Calculated properties

crystal & space group & case & functional & remark & result & experimental value \\
\hline
trigonal HfGeSi$_2$O$_8$ & P3m1 & - & AM05 & - & m$_e$* 0.79 m_0 & - \\
InS & - & 2D slab, in-plane ε$_{xx}$ = ε$_{yy}$ = -1.5% & MS2 & - & electron affinity (EA) 4.10 eV & - \\
VS$_2$ & - & 2D slab & GGA-PBEsol & doubtful: the smearing may have much effect on the result & net magnetic moment μ 0.29 μ_B/atom & - \\
W3MoS8 & Pmm2 & +1.6% biaxial strain in the (010) plane, other dimensions held & PBE+D3(BJ) & doubtful & m$_e$* 0.56 m_0 & - \\
HfSiO4 & P-421m & - & GGA-PBE & - & formation enthalpy -2.93 eV/atom & HfSiO4 (hafnon (zircon structure), I41/amd): formation enthalpy -2050.6 kJ/mol (298 K, drop solution calorimetry) \\
hexagonal TaN & P-62m & uniaxial strain ∥ [0001]: +0.8% & MACE-MPA-0 (machine-learned potential) & - & energy relative to the unstrained structure 0.801 meV per atom; σ (uniaxial, tension positive) 2.860 GPa & - \\
tetragonal Sr$_2$NbSnO$_6$ & P4/mmm & - & GGA-PBEsol & - & density of states within about 0.2 eV of the Fermi energy 0.323 states/eV per atom; isotropic shear modulus μ (Hill approximation) 81.93 GPa; Young's modulus (Voigt–Reuss–Hill average) 201.6 GPa; single-crystal elastic constant C11 278.9 GPa; single-crystal elastic constant C12 33.89 GPa; single-crystal elastic constant C13 54.59 GPa & - \\
orthorhombic HfTa$_3$ & Cmmm & under uniaxial strain of +3% in the [001] direction, other dimensions fixed & LAK & - & density of states within about 0.2 eV of the Fermi energy 1.387 states/eV per atom & - \\
monoclinic Ga$_2$Al$_2$NP$_3$ & Pm & +4.5% [010]/[001] shear strain & GGA-PBE & - & mean NN distance 2.154 Å; smallest first-neighbour distance of aluminum 1.947 Å; longest Al–X distance (X = first-shell neighbor) 2.312 Å & - \\
orthorhombic CdCoO$_2$ & Pmc2$_1$ & - & GGA-PBEsol & - & volume 13.6 A^3/atom & - \\
trigonal ordered Sc$_{0.5}$Ga$_{0.375}$Al$_{0.125}$N & P3m1 & - & PET-OMat-S (machine-learned potential) & without LO-TO splitting & highest Γ-point phonon frequency 717 cm⁻¹ & - \\
rhombohedral ScInSe$_2$Te & R3m & - & PBE+D3(BJ) & - & volume 26.3 A^3/atom & - \\
tetragonal PtFeCo$_3$Ni$_3$ & P4mm & - & PET-OMat-S (machine-learned potential) & - & volume 11.6 A^3/atom & - \\
tetragonal Ba$_4$Zr$_3$SnO$_{12}$ & P4/mmm & biaxially strained by +2% in the (001) plane & MACE-MPA-0 (machine-learned potential) & - & energy relative to the unstrained structure 10.70 meV per atom; average in-plane stress (tensile positive) 5.375 GPa & - \\
scheelite SrWO4 & I41/a & -1.5% biaxial strain in the (001) plane & r²SCAN & - & lattice parameter a 5.364 Å; cell length c 12.10 Å; D$_{calc}$ 6.402 g/cc; mean NN distance 1.924 Å; smallest first-neighbour distance of tungsten 1.793 Å; longest W–X distance (X = first-shell neighbor) 1.793 Å & unstrained SrWO4 (H0_4 type, I41/a): a = 5.41, c = 11.92 Å; unstrained SrWO4 (tetragonal, I41/a): density 6.372 g/cm³ (X-ray) \\
CsLi3S2 & P-3m1 & +1% biaxial strain in the (0001) plane & HSE06@PBE & - & calculated energy gap 3.55 eV & - \\
rhombohedral WSeTe & R3m & - & PBE0@PBE & - & calculated smallest valence-to-conduction band gap at the same k-point 2.604 eV & - \\
ordered Mo$_{0.5}$W$_{0.5}$S$_2$ & - & 2D slab, in-plane ε$_{xx}$ = ε$_{yy}$ = +1.5% & HSE & - & calculated energy gap 2.13 eV & - \\
cubic AlSb & F-43m & uniaxial strain ∥ [110]: -0.8% & r²SCAN & - & energy relative to the unstrained structure 0.510 meV per atom; σ (uniaxial, tension positive) -0.697 GPa & - \\
hexagonal Ga$_2$AlAs$_3$ & P6$_3$mc & - & HSE06@PBE & - & calculated smallest valence-to-conduction band gap at the same k-point 1.544 eV & - \\
SrScSn2Si2 & Amm2 & -1.5% biaxial strain in the (001) plane & LDA & - & density of states within about 0.2 eV of the Fermi energy 0.457 states/eV per atom; average in-plane stress (tensile positive) -1.620 GPa & - \\
orthorhombic In$_2$GaAs$_3$ & Imm2 & - & PBE+D3(BJ) & - & volume 26.6 A^3/atom & - \\
hexagonal La2O3 & P-3m1 & - & GGA-PBEsol & - & volume 16.0 A^3/atom & La2O3 (Ia-3): volume 18.62 Å³/atom (diffraction) \\
trigonal In$_3$PAs$_2$ & P3m1 & - & PET-OMAD-S (machine-learned potential) & - & bulk modulus B$_0$ 56 GPa & - \\